First-principles data

- Y2NiGe6 (space group Pm), hafnium incorporated on the yttrium sublattice (10-fold site), 1-in-8 replacement: LDA (remark: doubtful: it includes the strain energy of another functional's geometry) substitution energy E_sub 0.9 eV
- Al12Si (space group Im-3), (001)-oriented surface, 11.4 Å thick: HSE06 calculated energy band gap 0.0 eV
- GeP (germanium phosphide) (space group R3m): HSE12 (remark: doubtful) calculated energy band gap 0.6 eV [lab value: GeP (C2/m): band gap 0.9 eV]
- Ta2Te3 (space group P2_1/m): PBEsol (remark: doubtful: the cell's symmetry or starting geometry may have kept it from a lower structure) volume per atom 25 Å^3/atom [lab value: Ta2Te3 (C2/m): volume 25.83 Å³/atom (diffraction)]